Calculated properties

At the PET-OMat-S (machine-learned potential) level, orthorhombic Mn2AuAl in Pmmm (remark: without LO-TO splitting) shows a top optical phonon of 285 cm-1.

At the PBEsol level, Al substituting for Be in alpha-quartz BeF2 in P3121 (1 in 9) shows a net spin moment of the cell of 1 μB and a largest spin moment on one atom of 0.243 μB.

According to PBEsol, a titanium-for-antimony substitution (3-fold site) in a sheet of Sb2S3 (antimony trisulfide) (1-in-12 replacement) has a substitution energy of -1.88 eV.

At the PBE+D3(BJ) level, SnMoSSe3 in Cm shows a volume of 21.9 Å³/atom.

At the PBE level, cubic CuAlCr4S8 in F-43m shows a largest spin moment on one atom of 2.899 μB. When CuAlCr4S8 (F-43m) is measured, the ordered moment is 2.2 μB (for Cr, 2 K, powder neutron diffraction).

According to PBEsol, orthorhombic ZrB2 (zirconium diboride) in Cmmm has a density of states within about 0.4 eV of the Fermi level of 0.098 states/eV per atom.

At the rev-vdW-DF2 level, P substituting for S (next to 3 Sn) in Sn2PtS4Se2 in P-3m1 (1 in 16) shows a lattice constant a of 3.726 Å, a lattice constant c of 16.27 Å, a mean distance from the doped site to its 3 nearest neighbours of 2.601 Å and a change in volume per atom of -2.554 %.

According to HSEsol, cubic TiPtSi in F-43m has a calculated smallest direct gap of 2.616 eV.

According to r2SCAN, Ag substituting for Mg in ilmenite-type MgGeO3 in R-3 (1 in 8) has a net spin moment of the cell of 1 μB and a largest spin moment on one atom of 0.438 μB.

According to PBE, the trigonal Al2PAs(11-20) surface in P3m1 (d_slab = 11.9 Å) has an ionization energy of 5.48 eV.

At the PBE level, cubic MgZnIn4S8 in F-43m shows a static permittivity of 13.8.

According to PBEsol, the monoclinic IrCu5(100) surface in C2/m (d_slab = 12.5 Å) has a work function of 5.14 eV.